| Compound | Space group | System | Method | Remark | Result | lab value |
|---|---|---|---|---|---|---|
| TaIrCu2 | P4/mmm | - | PBEsol | - | C13 184.8 GPa; C33 237.0 GPa; C44 80.70 GPa; Poisson's ratio (Voigt–Reuss–Hill average) 0.382; isotropic aggregate V_P 4.479 km s⁻¹; transverse acoustic velocity v_T in polycrystalline form 1.956 km s⁻¹ | - |
| Lu | P63/mmc | at 1 GPa | PBEsol | - | density of states within about 0.2 eV of the Fermi energy 1.556 states/eV per atom; Fermi velocity averaged over the Fermi surface 3.421 10⁵ m/s; VRH shear modulus G 37.10 GPa; Hill-averaged Young's modulus 90.70 GPa; C11 105.3 GPa; C12 32.50 GPa | Lu (P63/mmc) at ambient pressure: C12 32 GPa (single crystal); Lu (hcp, P63/mmc) at ambient pressure: shear modulus 27.1 GPa (300 K), Young's modulus 68.4 GPa, C11 88.06 GPa (single crystal, 198 K) |
| rock-salt SrSe | Fm-3m | -3% biaxial strain in the (001) plane | WC | - | strain energy per atom 22.13 meV/atom; mean biaxial stress (tension positive) -4.338 GPa | - |
| Pd2Cd3 | P-3m1 | - | LDA | - | theoretical band gap 0.00 eV | - |
| RbBiS2 | R-3m | - | LDA | - | orientationally averaged effective hole mass (harmonic average) 0.753 m_e | - |
| KLaS2 | R-3m | - | PBEsol | - | volume per atom 28.2 Å3/atom | volume 28.79 Å³/atom (300 K, diffraction) |
| antiperovskite Ti3AlC | - | - | PBE | - | formation enthalpy -0.62 eV per atom | - |
| Na4H3Cl | Pm-3m | - | HSE06@PBE | - | theoretical band gap 4.39 eV | - |
| AlBP2 | R3m | [11-20] axis strained uniaxially by +2% | LDA | - | strain energy per atom 3.490 meV/atom; uniaxial stress (tension positive) 3.509 GPa | - |
| BGaP2 | P-4m2 | - | PBE | - | theoretical band gap 0.33 eV | - |
| NaCl-type SrTe | - | at 0.5 gigapascals | MS2 | - | orientationally averaged effective hole mass (harmonic average) 0.386 m_e | - |
| CO2-V | - | - | PBEsol | - | theoretical E_g^dir 8.045 eV | - |
| zinc-blende InP | F-43m | - | HSE03 | - | theoretical band gap 1.28 eV | band gap 1.34 eV (zincblende, 298 K, direct) |
| Ga2PAs | R-3m | - | PBEsol | - | e-ph resistivity at 300 K (I ∥ ab) 24.02 μΩ-cm; c-axis electron-phonon resistivity at 300 K 23.81 μΩ-cm; electron-phonon mass enhancement parameter λ 1.198; mean free path l_e of conduction electrons at 300 K 3.741 nm | - |
| hcp Ru | P6_3/mmc | at 3 gigapascals | PBEsol | - | compression modulus 365 GPa | Ru (hexagonal, P63/mmc) at ambient pressure: bulk modulus 321 GPa |
| hexagonal NbB2 | - | - | PBEsol | - | density of states within about 0.2 eV of the Fermi energy 0.333 states/eV per atom; Fermi velocity averaged over the Fermi surface 8.294 10⁵ m/s; VRH shear modulus G 219.0 GPa; Hill-averaged Young's modulus 529.2 GPa; C11 617.6 GPa; C12 123.3 GPa | Young's modulus 637 GPa (ε, AlB2 type) |
| TaTiAl6 | Cmmm | - | EAM (force field) | - | volume per atom 16.8 Å3/atom | - |
| CrB-type NiB | - | - | r2SCAN | without LO-TO splitting | ω_max(Γ) 796 cm^-1 | - |
| B32 LiZn | - | - | r2SCAN | - | electron-phonon mass enhancement parameter λ 0.428; mean free path l_e of conduction electrons at 300 K 12.22 nm | - |
| RuCu | P-6m2 | - | PET-OMAD-S (machine-learned potential) | - | formation enthalpy 0.32 eV per atom | - |
| hawleyite (CdS) | - | - | PBEsol | - | a 5.835 angstrom; mass density 4.832 g/cm³; ⟨d_NN⟩ 2.526 angstrom | a = 5.832 Å (cubic, 300 K), density 4.82 g/cm³ (cubic) |
| PbTiO3 | P4mm | - | PBEsol | - | C13 78.82 GPa; C33 54.92 GPa; C44 57.82 GPa; Poisson's ratio (Voigt–Reuss–Hill average) 0.263; isotropic aggregate V_P 4.300 km s⁻¹; transverse acoustic velocity v_T in polycrystalline form 2.438 km s⁻¹ | C13 70 GPa (tetragonal), C33 66 GPa (tetragonal), C44 69 GPa (tetragonal), Poisson's ratio 0.2 (tetragonal perovskite) |
| zinc-blende ZnS | F-43m | - | Stillinger-Weber (force field) | - | volume per atom 19.7 Å3/atom | volume 19.84 Å³/atom (diffraction) |
| Y3TlZn2 | P-3m1 | - | LDA | - | volume per atom 22.6 Å3/atom | - |
| LaI2 | Fm-3m | - | LDA | - | volume per atom 36.7 Å3/atom | LaI2 (I4/mmm): volume 35.81 Å³/atom (diffraction) |
| NiCuSn2 | P-3m1 | - | PBEsol | - | e-ph resistivity at 300 K (I ∥ ab) 5.555 μΩ-cm; c-axis electron-phonon resistivity at 300 K 10.12 μΩ-cm; electron-phonon mass enhancement parameter λ 0.275; mean free path l_e of conduction electrons at 300 K 15.31 nm | - |
| AuAg2In | P-6m2 | - | PET-OMat-S (machine-learned potential) | - | formation enthalpy 0.01 eV per atom | - |
| Pd2AgSn | P-6m2 | - | r2SCAN | - | mass density 9.360 g/cm³; ⟨d_NN⟩ 2.699 angstrom; a 4.003 angstrom; c 5.617 angstrom; mean distance d_avg of the 8 nearest atoms from the Pd site 2.730 angstrom | - |
| RuNiAl2 | Fm-3m | - | LDA | - | volume per atom 12.2 Å3/atom | - |
| NbW3 | Pm-3m | - | PBEsol | - | formation enthalpy 0.50 eV per atom | - |
| antiperovskite Sr3NSb | - | at 3 gigapascals | PBEsol | - | lowest optical phonon frequency at Γ (imaginary shown as negative) 78.79 cm^-1 | - |
| rock-salt CaO | - | at 4 gigapascals | PBEsol | - | theoretical band gap 3.53 eV | CaO (NaCl type, Fm-3m) at ambient pressure: band gap 7.0 eV (approximate value) |